DFT results

anatase-type ZrO2 / GLLB-SC / computed band gap 7.1 eV; vs lab value: ZrO2 (P21/c): band gap 5.3 eV
stishovite (SiO2) (P4_2/mnm), (110) slab, 14.8 Å film / HSE06@PBE / computed band gap 6.0 eV; vs lab value: bulk SiO2 (P42/mnm): optical gap 8.75 eV (single crystal, 290 K, optical absorption threshold)
ordered AlAs0.75Sb0.25 (Cm), (010) slab, 10.3 Å film / HSE06@PBE / computed band gap 1.3 eV
hexagonal GaN, (10-10) slab, 5.6 Å film / DFT-PBE / computed band gap 1.8 eV; vs lab value: bulk GaN (P63mc): band gap 3.36 eV (300 K, direct)
intermetallic Ag2Ni3Sn2 (Cm), (010) slab, 10.0 Å film / DFT (LDA) / computed band gap 0.0 eV
In4GaTe5 (C2/m), (100) surface, 18.6 Å film / DFT-PBEsol / computed band gap 0.0 eV
ZrHf3S4Se4 (P3m1), 2D sheet, 1 layer / HSE06@PBE / computed band gap 1.5 eV
ordered Ga0.2Al0.8P (Imm2), (100) slab, 5.8 Å film / HSE06@PBE / computed band gap 1.1 eV
intermetallic Cu3Ga (P6_3/mmc), (0001) slab, 6.4 Å film / DFT-PBE / computed band gap 0.0 eV
intermetallic PtAg3 (Pm-3m), (111) slab, 6.9 Å film / DFT-PBEsol / computed band gap 0.0 eV
CuAu-ordered AlGaN2 (P-4m2) / PBE0 / computed band gap 4.9 eV
Zr, (0001) surface slab, about 8 Å thick / revPBE / computed band gap 0.0 eV
In2B4N3P3 (Cm) / DFT (LDA) / computed band gap 0.0 eV
BaCl2 (barium chloride) (Pnma) / HSE06@PBE / computed band gap 6.2 eV
tetragonal ZrSrO3 / DFT-PBEsol / computed band gap 3.6 eV
wurtzite AlP (P63mc), (11-20) surface, 9.6 Å film / HSE06@PBE / computed band gap 2.6 eV; vs lab value: bulk AlP (F-43m): band gap 2.45 eV (300 K, indirect)